compound & symmetry & system & method & remark & result & experiment \\
\hline
CdZnSn$_2$O$_6$ & No. 146 & - & PBE & - & a 5.478 Å; lattice constant c 14.70 Å; density 6.666 g cm⁻³; mean nearest-neighbour (NN) spacing 2.088 Å; mean bond length at the Zn site for 3-fold coordination 2.075 Å & - \\
Al$_4$NAs$_3$ & No. 121 & - & PBE & doubtful & harmonic average of the effective mass of holes over crystal directions 0.582 m_0 & - \\
GePb$_3$C$_3$Sn & No. 25 & - & PBEsol & - & mean density of states in a window of roughly ±0.4 eV centred on E$_F$ 0.190 states/eV per atom & - \\
CoAg$_2$Al$_3$ & No. 156 & B replacing Al (B$_{\mathrm{Al}}$) (site 3 of 3), 1 in every 12 substituted & SCAN & - & mean density of states in a window of roughly ±0.4 eV centred on E$_F$ 0.384 states/eV per atom; spin polarisation of the electronic states near the Fermi level -20.07 %; M$_{tot}$ per cell 3.301 μB; largest local magnetic moment (spin contribution) 0.941 μB & - \\
HfZrC$_2$ & No. 166 & Cl replacing C (Cl$_{\mathrm{C}}$), 1 in every 14 substituted & PBEsol & - & mean density of states in a window of roughly ±0.4 eV centred on E$_F$ 0.189 states/eV per atom & - \\
Mg$_4$Zn$_3$O$_7$ & No. 166 & - & MACE-MPA-0 (machine-learned potential) & - & bulk modulus B$_0$ 162 GPa & - \\
cubic cadmium telluride & No. 216 & - & PET-OMAD-S (machine-learned potential) & - & polycrystalline longitudinal sound velocity 3.187 km/s; polycrystalline shear wave velocity 1.533 km/s; Debye temperature from elastic constants 157.9 K & longitudinal speed of sound 3.4 km/s (zincblende, 300 K), transverse speed of sound 1.7 km/s (zincblende, 300 K), Debye temperature 160 K (cubic) \\
Ta$_3$Nb$_2$Si$_3$C$_2$ & No. 44 & - & r2SCAN & - & mean density of states in a window of roughly ±0.4 eV centred on E$_F$ 0.603 states/eV per atom & - \\
ReW3S6Se2 & P3m1 & - & PBE & doubtful: it includes the strain energy of another functional's geometry & alloy formation enthalpy from the P3m1 parent compounds W$_2$S$_3$Se and Re$_2$S$_3$Se 9.771 meV per atom & - \\
CoC2N2S2 & C2/m & - & rVV10 & - & largest local magnetic moment (spin contribution) 0.755 μB & ordered moment 3.018 μB (for Co, 1.5 K, powder neutron diffraction) \\
Cd$_2$HgS$_2$Te (11$\bar{2}$0) & No. 156 & 8.6 Å thick film & HSE03 & - & valence band maximum below the vacuum level 5.80 eV & - \\
PbSn$_4$Se$_5$ (110) & No. 139 & 6.0 Å thick film & r2SCAN+rVV10 & doubtful: it includes the strain energy of another functional's geometry & γ$_{surf}$ 0.23 J/m2 & - \\